Computed values

We ran PBEsol on the point defect S_N (site 1 of 3) in strontium magnesium chromium nitride (SrMg2CrN4) (Pmn21) (substituted fraction x = 1/16) and found that its substitution energy is -0.3 eV. We ran r2SCAN on a (110) slab of Pt-Ag compound Pt3Ag7 (Pmm2) (9.2 Å thick film) and found that its mean distance to the nearest neighbour is 2.782 Å, its distance between the film's outermost nuclei is 7.165 Å and its shortest distance between two atoms is 2.668 Å. We ran r2SCAN on the Pt-Au compound PtAu8 (I4/mmm) and found that its density of states within about 0.2 eV of the Fermi level is 0.279 states/eV per atom. When BaSr3Cu2Si4O14 (Cm) is calculated with PBEsol, the net magnetic moment is 0.1 μB per atom. We ran r2SCAN+rVV10 on In substituting for Sn in ZnSnAsSb (Cc) (1 in 8) and found that its substitution energy is 0.0 eV. When La3Sb2S (P-3m1) is calculated with BEEF-vdW (remark: doubtful: it includes the strain energy of another functional's geometry), the formation energy is -1.6 eV per atom. We ran PBEsol on zirconium palladium oxide (ZrPd2O6) (P-31m) and found that its lowest optical phonon at the zone centre (negative if imaginary) is 193.9 cm⁻¹. When the point defect Gd_Sc in wolframite-type scandium orthotantalate (substituted fraction x = 1/4) is calculated with r2SCAN (remark: doubtful: it includes the strain energy of another functional's geometry), the substitution energy is 0.3 eV. We ran r2SCAN on the point defect Ru_Rh (4-fold site) in strontium rhodium silver antimonide (Sr2Rh3AgSb4) (P-4m2) (16.7% Ru doping) and found that its lattice constant a is 4.638 Å, its lattice constant c is 10.66 Å, its mean distance from the doped site to its 4 nearest neighbours is 2.723 Å and its change in volume per atom is 0.064 %. When the point defect Ag_Cd in rocksalt cadmium(II) selenide (substituted fraction x = 1/16) is calculated with PBEsol, the density of states within about 0.4 eV of the Fermi level is 0.331 states/eV per atom. We ran r2SCAN+SOC on the (010) surface of Pd2PtGe2 (Cmc21) (20.4 Å film) and found that its density of states within about 0.2 eV of the Fermi level is 0.287 states/eV per atom. When a (100) slab of indium gallium aluminum arsenide (InGa3Al2As6) (C2) (12.1 Å thick film) is calculated with HSE06, the ionization potential is 5.5 eV. We ran sX-LDA on a layered perovskite dipotassium nickel tetrafluoride(001) slab (6.5 Å thick film) (remark: not the ground state) and found that its ionization potential is 7.8 eV. When Ca substituting for Sr in SrMgInAl2 (Imm2) (1 in 9) is calculated with SG4 (remark: doubtful: it includes the strain energy of another functional's geometry), the substitution energy is 0.2 eV. When the point defect In_Ti in ramsdellite titanium(IV) oxide (substituted fraction x = 1/8) is calculated with r2SCAN, the net spin moment of the cell is 0.971 μB and the largest spin moment on one atom is 0.150 μB. We ran PBEsol on lanthanum yttrium indium selenide (LaY2In3Se6) (C2/m) (remark: doubtful) and found that its mean electron effective mass is 0.69 electron masses. When a (001) slab of Pt-Au compound PtAu (P4/nmm) (8.1 Å thick film) is calculated with PBEsol, the surface energy is 1.3 J/m². When Bi4Te4SeS (P2/m) is calculated with vdW-DF3-opt2, the volume is 32 Å³ per atom. When the neutral point defect V_Te in cesium manganese telluride (Cs2Mn3Te4) (Ibam) (36-atom cell, μi = μi(pure element)) is calculated with HSE06 (remark: not the ground state; doubtful: it includes the strain energy of another functional's geometry), the formation energy is 3.3 eV. When the Ag-In compound Ag3In (P63/mmc) is calculated with r2SCAN+D3(BJ)+SOC, the volume is 18 Å³ per atom. Measurements on Ag3In (Pm-3m) find a volume of 17.79 Å³/atom (diffraction). We ran r2SCAN+D3(BJ) on a sheet of TiSbSe4 (C2/m) (1 layer) and found that its cleavage energy is 0.3 J/m². When a (100) slab of Ni-Al compound NiAl2 (I4/mmm) (8.0 Å thick film) is calculated with mBEEF (remark: doubtful: it includes the strain energy of another functional's geometry), the surface energy is 1.6 J/m². When a (10-10) slab of Sc-Pt-Ga-Al compound Sc3PtGa2Al3 (P-62m) (17.3 Å thick film) is calculated with r2SCAN, the density of states within about 0.2 eV of the Fermi level is 0.436 states/eV per atom. When a slab model of the (100) surface of tantalum vanadium carbide (TaV5C4) (slab thickness of about 12 Å, indexed in the ordered cell, V atoms nearest the surface replaced with Nb) is calculated with HISS+SOC, the density of states within about 0.2 eV of the Fermi level is 0.308 states/eV per atom. When PbFCl-type bismuth(III) oxybromide is calculated with HSE06+D3, the volume is 22 Å³ per atom. Measurements on it find a volume of 20.64 Å³/atom (diffraction). When the neutral point defect O_i in calcium manganese tungsten oxide (Ca2MnWO6) (P21/c) (periodic cell with 40 atoms) is calculated with r2SCAN (remark: not the ground state), the largest shift of a host atom is 1.477 Å. We ran HSE06 on a (10-10) slab of magnesium nickel arsenide (Mg2Ni3As) (P63/mmc) (12.9 Å thick film) and found that its work function is 3.9 eV. When Y3ScO6 (R-3) is calculated with evGW0@r2SCAN, the calculated widest gap near the Fermi level is 6.454 eV and the calculated gap between filled and empty levels is 6.454 eV. We ran DD-RSH-CAM on the neutral point defect V_S (site 2 of 3) in Zn2SSe (Pm) (periodic cell with 24 atoms) and found that its calculated widest gap near the Fermi level is 2.447 eV and its calculated gap between filled and empty levels is 2.447 eV. We ran vdW-DF2 on Sn substituting for Sb in Hf6InSb (Pm-3) (1 in 4) and found that its density of states within about 0.4 eV of the Fermi level is 1.170 states/eV per atom. We ran r2SCAN on the point defect Ga_As (4-fold site) in lanthanum cobalt nickel arsenide (LaCoNiAs2) (Cmme) (substituted fraction x = 1/12) and found that its lattice constant a is 5.952 Å, its lattice constant b is 5.951 Å, its lattice constant c is 9.463 Å, its mean distance from the doped site to its 4 nearest neighbours is 2.418 Å and its change in volume per atom is 0.010 %. When an AgAsO3(110) slab (C2/m) (16.3 Å thick film) is calculated with HSE06, the electron affinity is 4.9 eV.